Computed values

- TaW3 (Fm-3m): r²SCAN+rVV10 net magnetic moment μ 0.00 μ_B/atom
- orthorhombic GaHf₄N₂ (Cmcm), Cl in dilute solid solution: r2SCAN solution energy of Cl on the N site 0.39 eV, enthalpy of solution of Cl substituting for N at the solubility limit 2.97 eV, volume change per Cl atom substituting for N 11.5 Å^3
- cubic ordered ZnTe₀.₇₅Se₀.₂₅ (P4̄3m), Cu substituting for Zn (CuZn): the study of a defect (r²SCAN+rVV10, against HSE06's band edges, with one trapped carrier's self-interaction removed) defect formation energy at mid-gap under the most favorable growth conditions -0.02 eV
- monoclinic Sc₃BiS₆ (P2₁/m), Mo substituting for Bi (MoBi): the study of a defect in HSE06 (with r²SCAN's lattice and size correction) E_C − E_D (HSE06) 1.71 eV, defect acceptor ionization energy E_A − E_V calculated with HSE06 2.01 eV, HSE06-calculated depth ΔE of the deepest defect level from the closer of E_c and E_v 0.69 eV
- orthorhombic V₃Ti (Immm): r2SCAN maximum on-site magnetic moment 1.67 μ_B, magnetic polarization J 0.00 T, magnitude of the spin polarisation of the Fermi-level density of states 0.00 %
- triclinic CaSrNaSi₄O₁₀F (P1̄): r²SCAN+U ΔSCF, scaled to measurement estimated lowest 4f→5d absorption energy of Ce³⁺ 3.65 eV
- triclinic Pd₁₃Ge₂ (P1̄), (112̄)-oriented surface: the study of adsorption in HSE06 (starting from r²SCAN's structures) DFT-HSE06 adsorption energy of atomic hydrogen -0.84 eV, DFT-HSE06 adsorption energy of atomic sulfur -1.741 eV, E_ads(H) − E_ads(S) (HSE06) 0.90 eV
- monoclinic Co₂SiP₄O₁₄ (C2/c): r²SCAN+U mean atomic volume 11.9 Å³/atom [experiment: volume 11.89 Å³/atom (293 K, diffraction)]